## KBiS2 (space group R-3m), neutral Bi vacancy, 28-atom cell
GGA-PBE results
calculated widest gap near the Fermi level: 1.729 eV
calculated gap between filled and empty levels: 0.000 eV
lab value: undoped KBiS2 (R-3m): band gap 1.55 eV (powder, diffuse reflectance)